## Ti4C3N (R-3m)
PBEsol results
unit-cell parameter a: 3.022 angstrom
unit-cell parameter c: 29.57 angstrom
mass density: 5.144 g cm⁻³
average nearest-neighbor distance ⟨d_NN⟩: 2.121 angstrom
smallest interatomic separation: 2.107 angstrom

## GaAl2N3 (P3m1)
PBE results
unit-cell parameter a: 3.158 angstrom
unit-cell parameter c: 15.29 angstrom

## triclinic KIO3 (P1)
PBE results
unit-cell parameter a: 7.796 angstrom
b-axis lattice constant: 7.801 angstrom
unit-cell parameter c: 7.811 angstrom
expt.: a = 7.744, b = 7.718, c = 7.733 Å (on the paper's own axes)

## cubic SiP2
r2SCAN results
unit-cell parameter a: 5.720 angstrom
expt.: a = 5.707 Å (298 K, diffraction)